First-principles data

Crystal & Space group & Case & Method & Remark & Result & experiment \\
\hline
SnGeN2 & No. 46 & +0.5% biaxial strain in the (001) plane & HSE06@PBE & - & calculated bandgap energy 1.13 eV & - \\
GeBi4Te7 & No. 164 & +3% biaxial strain in the (0001) plane, other dimensions held & rev-vdW-DF2 & - & calculated bandgap energy 0.38 eV & unstrained GeBi4Te7 (P-3m1): band gap = 0.21 eV (electrical resistivity) \\
CrMoN2 (chromium molybdenum nitride) & No. 164 & -2.25% biaxial strain in the (11-20) plane & optB88-vdW & doubtful & calculated bandgap energy 0.00 eV & - \\
intermetallic RuCo5 & No. 38 & -1.5% biaxial strain in the (100) plane & DFT (PBEsol) & - & total magnetic moment per atom 1.09 μ_B/atom & - \\
orthorhombic ZnSiN2 & - & +1.5% uniaxial strain along [100] & HSE06@PBE & - & calculated bandgap energy 4.81 eV & - \\
GaAlP2 (gallium aluminum phosphide) & No. 160 & -3% uniaxial strain along [1-100] & PET-OMAD-S (machine-learned potential) & - & cell volume per atom 20.0 Å³ per atom & - \\
SnSi9 (tin silicide) & No. 160 & on the lattice of GeSi9 & GFN1-xTB (tight binding) & doubtful: the gap is so narrow that the bands may be crossed or inverted & calculated bandgap energy 0.10 eV & - \\
HfSnSe4 (hafnium tin selenide) & No. 12 & +3.6% biaxial strain in the (100) plane, other dimensions held & PBE+D3(BJ) & - & E(ε) − E(0) 24.51 meV per atom; avg. in-plane stress (+ = tension) 4.097 GPa & - \\
Mn6ZnGeC2 & No. 123 & - & PET-OMat-S (machine-learned potential) & - & bulk modulus K 137 GPa & - \\
Hf3ZrN4 (hafnium zirconium nitride) & No. 139 & +1.2% biaxial strain in the (110) plane & PET-OMat-S (machine-learned potential) & - & E(ε) − E(0) 4.632 meV per atom; avg. in-plane stress (+ = tension) 5.208 GPa & - \\
Nb3WC4 (niobium tungsten carbide) & No. 221 & - & LAK & doubtful & density of states N(E) averaged over approximately EF ± 0.2 eV 0.365 states/eV per atom & - \\
MoWSe4 (molybdenum tungsten selenide) & No. 187 & - & rVV10 & - & isotropic shear modulus μ (Hill approximation) 32.36 GPa; E_Hill 80.01 GPa; elastic tensor component C11 168.6 GPa; elastic tensor component C12 39.53 GPa; elastic tensor component C13 14.10 GPa & - \\
Al2SiO5 & No. 15 & - & r2SCAN meta-GGA & - & formation enthalpy -3.18 eV per atom & Al2SiO5 (sillimanite, Pnma): formation enthalpy = -2587.8 kJ/mol (298 K) \\
NiAs-type CrSb & - & - & DFT-LDA & - & cell volume per atom 18.5 Å³ per atom & volume = 19.88 Å³/atom (diffraction) \\
VAlO3 (vanadium aluminum oxide) & No. 155 & - & DFT (PBE) & doubtful: it includes the strain energy of another functional's geometry & formation enthalpy -2.59 eV per atom & - \\
TiTaNbCo9 & P4mm & - & DFT (PBEsol) & - & density of states N(E) averaged over approximately EF ± 0.4 eV 1.204 states/eV per atom & - \\
Ba & No. 229 & - & r2SCAN+D4 & - & cell volume per atom 64.7 Å³ per atom & volume = 62.50 Å³/atom (5 K, diffraction) \\
ZnHgBr4 (zinc mercury bromide) & - & 2D sheet, +3.6% biaxial strain in its plane & DFT (PBEsol) & - & mean NN distance 2.671 Å; thickness excluding van der Waals radii 2.936 Å; d_min(Zn–first shell) 2.617 Å; longest Zn bond length in the first coordination shell 2.678 Å & - \\
intermetallic Ta2MoCo9 & No. 166 & -0.8% uniaxial strain along [0001] & DFT (PBEsol) & - & a-axis lattice constant 5.073 Å; cell parameter along the c axis 18.27 Å; D_calc 12.09 g/cm^3; mean NN distance 2.448 Å; d_min(Mo–first shell) 2.518 Å; longest Mo bond length in the first coordination shell 2.537 Å & - \\
B20 RuGe & P213 & - & MACE-MPA-0 (machine-learned potential) & - & cell volume per atom 14.6 Å³ per atom & - \\
ZnPb3 & P63/mmc & - & MS2 & - & density of states N(E) averaged over approximately EF ± 0.2 eV 0.484 states/eV per atom & - \\
Y2HfGeO7 & No. 8 & - & DFT (PBE) & doubtful: it includes the strain energy of another functional's geometry & formation enthalpy -3.05 eV per atom & - \\
intermetallic MgAgCu & No. 74 & -1% uniaxial strain along [010] & PET-OMAD-S (machine-learned potential) & - & cell volume per atom 16.2 Å³ per atom & - \\
K2AgMnF6 (potassium silver manganese fluoride) & No. 225 & - & DFT (PBEsol) & - & formation enthalpy -2.32 eV per atom & - \\
δ-TiCu & No. 123 & +2.4% uniaxial strain along [100] & r2SCAN meta-GGA & - & lowest zone-centre optic mode frequency (negative when imaginary) 203.1 cm⁻¹ & - \\
CuBr & - & sheet & PBEsol+D3 & - & electron affinity 3.15 eV & - \\
intermetallic ScVMo2 & No. 10 & - & DFT (PBEsol) & - & a-axis lattice constant 2.765 Å; unit-cell edge length b 4.286 Å; cell parameter along the c axis 5.345 Å; D_calc 7.629 g/cm^3; mean NN distance 2.647 Å; lattice angle β of the conventional cell 98.52 degrees & - \\
Ge4SnSiN8 & No. 160 & -0.5% biaxial strain in the (0001) plane & r2SCAN meta-GGA & - & cell volume per atom 10.1 Å³ per atom & - \\
MgAg6P4 (magnesium silver phosphide) & No. 187 & - & DFT (PBEsol) & - & formation enthalpy 0.12 eV per atom & - \\
MgF2 (magnesium fluoride) & No. 60 & - & PBE+D3(BJ) & - & electron band mass 0.52 m₀ & - \\
HfCo6Ge4Si2 & No. 187 & -1% biaxial strain in the (11-20) plane & r2SCAN meta-GGA & - & cell volume per atom 12.3 Å³ per atom & - \\
HfSi2N4 & No. 6 & - & GFN1-xTB (tight binding) & - & calculated bandgap energy 1.64 eV & - \\